Calculated properties

## Ge1 S1 [P4/nmm, tetragonal]
rVV10 results
V/N: 21.5 A^3/atom
experimental value: Ge1 S1 (Pnma): volume 20.54 Å³/atom (diffraction)

## As4 Ge1 Hg2 Si1 [I-4, tetragonal], uniaxially strained by +1% along [001]
HSE06 results
V/N: 24.6 A^3/atom

## Ag2 Au1 Sn1 [P4/mmm, tetragonal]
HSE12+SOC results
V/N: 19.0 A^3/atom

## Cu3 Mo1 [Pmm2, orthorhombic]
r²SCAN results
V/N: 12.7 A^3/atom